Benchmark for MgSO4·H2O (C2/c)

### Volume
| source | value | notes |
|---|---|---|
| r²SCAN | 9.88 Å³/atom | calculated |
| PBEsol | 9.934 Å³/atom | calculated |
| SevenNet-l3i5 (machine-learned potential) | 10.28 Å³/atom | calculated |
| PBE | 10.39 Å³/atom | calculated |
| r2SCAN+rVV10 | 9.68 Å³/atom | calculated |
| HSE06+D3 | 9.68 Å³/atom | calculated |
| HSE06 | 10.07 Å³/atom | calculated |
| the RPA on the volume (on r2SCAN's orbitals) | 9.87 Å³/atom | calculated |
| expt. | 9.89 Å³/atom | diffraction |

### Highest zone-center phonon (calculated without LO-TO splitting)
| source | value | notes |
|---|---|---|
| PBEsol | 3076 cm⁻¹ | calculated |
| SevenNet-l3i5 (machine-learned potential) | 3158 cm⁻¹ | calculated |
| r²SCAN | 3327 cm⁻¹ | calculated |
| expt. | 3367 cm⁻¹ | powder, 295 K, FTIR transmission in KBr |
| expt. | 3388 cm⁻¹ | powder, 295 K, Raman |

### Static dielectric constant
| source | value | notes |
|---|---|---|
| r²SCAN | 5.8 | calculated |
| expt. | 8.2 | kieserite, natural mineral |